{"compound": "DyCuGe", "space_group": "P6_3mc, no. 186", "method": "r²SCANh", "mean atomic volume [Å^3/atom]": 18.7}
{"compound": "ilmenite iron(II) titanate", "measured": "volume = 10.53 Å³/atom (diffraction)", "method": "optB86b-vdW", "mean atomic volume [Å^3/atom]": 10.3}
{"compound": "marcasite ruthenium diphosphide", "measured": "volume = 14.42 Å³/atom (diffraction)", "method": "r²SCAN", "mean atomic volume [Å^3/atom]": 14.6}
{"compound": "cubic Laves phase HfV2", "measured": "volume = 16.97 Å³/atom (diffraction)", "method": "PBE", "mean atomic volume [Å^3/atom]": 16.3}
{"compound": "sillenite Bi12GeO20", "measured": "volume = 15.82 Å³/atom (diffraction)", "method": "r²SCAN", "mean atomic volume [Å^3/atom]": 16.0}
{"compound": "YNiC2", "space_group": "Amm2, no. 38", "method": "r²SCANh", "mean atomic volume [Å^3/atom]": 12.1}
{"compound": "half-Heusler HfPdSn", "measured": "volume = 20.83 Å³/atom (diffraction)", "method": "B3LYP", "mean atomic volume [Å^3/atom]": 21.8}
{"compound": "perite PbBiO2Cl", "measured": "volume = 19.49 Å³/atom (diffraction)", "method": "B3LYP", "mean atomic volume [Å^3/atom]": 21.1}
{"compound": "chalcopyrite copper aluminum ditelluride", "method": "PBEsol", "mean atomic volume [Å^3/atom]": 26.8}
{"compound": "cubic Laves phase HfMo2", "measured": "volume = 17.97 Å³/atom (diffraction)", "method": "r²SCANh", "mean atomic volume [Å^3/atom]": 17.8}
{"compound": "Cu2ZnSnS4", "space_group": "I-4", "measured": "volume = 20.02 Å³/atom (293 K, diffraction)", "method": "LAK", "mean atomic volume [Å^3/atom]": 20.9}
{"compound": "BaEr2CuO5", "space_group": "Pnma", "measured": "volume = 13.53 Å³/atom (diffraction)", "method": "r²SCAN+D3", "mean atomic volume [Å^3/atom]": 13.2}
{"compound": "AlB2-type lutetium diboride", "measured": "volume = 11.26 Å³/atom (diffraction)", "method": "PBE", "mean atomic volume [Å^3/atom]": 11.2}
{"compound": "PbVO3Cl", "space_group": "Pnma, no. 62", "method": "PBE+U", "mean atomic volume [Å^3/atom]": 17.5}
{"compound": "monoclinic thallium gallium diselenide", "measured": "volume = 28.00 Å³/atom (diffraction)", "method": "PBE", "remark": "it relaxed far from the starting structure", "mean atomic volume [Å^3/atom]": 30.1}
{"compound": "hcp zirconium", "measured": "volume = 23.28 Å³/atom (diffraction)", "method": "HSE06+D3", "mean atomic volume [Å^3/atom]": 22.1}
{"compound": "rocksalt rubidium fluoride", "space_group": "Fm-3m, no. 225", "measured": "volume = 22.43 Å³/atom (diffraction)", "method": "PBE0", "mean atomic volume [Å^3/atom]": 23.0}
{"compound": "double perovskite Cs2TlAgBr6", "method": "vdW-DF3-opt2", "mean atomic volume [Å^3/atom]": 34.0}
{"compound": "rutile MgF2", "space_group": "P42/mnm", "measured": "volume = 10.88 Å³/atom (diffraction)", "method": "SCAN", "mean atomic volume [Å^3/atom]": 10.7}
{"compound": "α-cerium dicarbide", "measured": "volume = 16.21 Å³/atom (diffraction)", "method": "vdW-DF3-opt2", "mean atomic volume [Å^3/atom]": 14.7}
{"compound": "CsInCl3", "space_group": "I4/m, no. 87", "method": "HSEsol", "mean atomic volume [Å^3/atom]": 31.3}
{"compound": "Sc2Al", "space_group": "P6_3/mmc, no. 194", "method": "PET-OMat (a learned potential that was trained on PBE), at its own relaxed structure and not DFT's", "mean atomic volume [Å^3/atom]": 21.3}
{"compound": "YGa", "space_group": "Cmcm", "measured": "volume = 23.79 Å³/atom (diffraction)", "method": "revTPSS", "mean atomic volume [Å^3/atom]": 23.4}
{"compound": "natisite-type Li2TiGeO5", "method": "BLYP", "mean atomic volume [Å^3/atom]": 11.4}
{"compound": "Heusler Pd2ZrAl", "method": "PBE0", "mean atomic volume [Å^3/atom]": 16.5}
{"compound": "BaCrO4", "space_group": "Pnma", "measured": "volume = 15.38 Å³/atom (diffraction)", "method": "BLYP", "mean atomic volume [Å^3/atom]": 16.8}
{"compound": "Sn4As3", "space_group": "R-3m, no. 166", "measured": "volume = 24.76 Å³/atom (diffraction)", "method": "LAK", "mean atomic volume [Å^3/atom]": 28.2}
{"compound": "orthorhombic SiSe2", "space_group": "Ibam", "measured": "volume = 28.28 Å³/atom (diffraction)", "method": "vdW-DF2", "mean atomic volume [Å^3/atom]": 31.3}
{"compound": "copper iron sulfide", "space_group": "I-42d, no. 122", "measured": "volume = 18.22 Å³/atom (diffraction)", "method": "PBE", "mean atomic volume [Å^3/atom]": 18.0}
{"compound": "potassium hexaboride", "space_group": "Pm-3m, no. 221", "method": "vdW-DF2", "mean atomic volume [Å^3/atom]": 10.8}
{"compound": "antifluorite lithium oxide", "measured": "volume = 8.18 Å³/atom (diffraction)", "method": "optB86b-vdW", "mean atomic volume [Å^3/atom]": 8.1}
{"compound": "Ni3Ti-type HfPd3", "measured": "volume = 15.57 Å³/atom (diffraction)", "method": "BLYP", "mean atomic volume [Å^3/atom]": 17.0}